First-principles data

LiZn5V5O17(SO4) (No. 1) | r2SCANh | energy of formation: -2.17 eV per atom
CsRbBa3IrTa3O13 (No. 38) | r2SCAN+rVV10 | shear modulus: 60 GPa | Young's modulus: 154 GPa
RbSr3Cu11GaO16 (No. 8) | HSE06 | calculated band gap: 2.34 eV
Cu4Al3Te7 (Cmc21) | r2SCAN | net moment: 0.00 μB per atom
Al3WMo4O20 (No. 2) | r2SCAN+U | density: 4.11 g/cm³ | energy above competing phases: 140 meV/atom
Li2SnI4 (No. 166) | r2SCAN+rVV10 | energy of formation: -0.99 eV per atom
CsCuS4 (No. 19) | HSE06 | calculated least direct gap: 2.89 eV | calculated band gap with spin-orbit coupling: 2.85 eV
Zr3NiN (No. 63), (0 1 1) face, NM calculation | r2SCAN | surface energy: 2.01 J/m²
BaLu2Se4 (No. 63) | r2SCAN | net moment: 0.00 μB per atom
CsZr8W44Bi8 (No. 123) | r2SCAN+rVV10 | density: 14.22 g/cm³ | energy above competing phases: 96 meV/atom | cohesive energy: 7.23 eV/atom | states at Fermi level: 0.36 per eV per atom
titania (TiO2) (No. 63) | r2SCAN | volume: 13.0 Å³ per atom [experiment: TiO2 (P42/mnm): volume = 10.40 Å³/atom (diffraction)]
orthorhombic CaMoO3, (1 0 0) face | r2SCAN | surface energy: 1.48 J/m²
C15 TaBe2, (1 1 1) face | r2SCAN | surface energy: 2.73 J/m²
HgBe7Te8 (No. 5), interstitial hydrogen | the study of a defect (r2SCAN, against HSE06's band edges) | defect's formation energy in mid-gap, under the growth that favours it: 1.67 eV
Na5Ca7Co4N12 (No. 6) | HSE06 | calculated band gap: 1.53 eV
monoclinic cobalt monogermanide, (0 1 0) face, NM calculation | RPBE | work function: 4.67 eV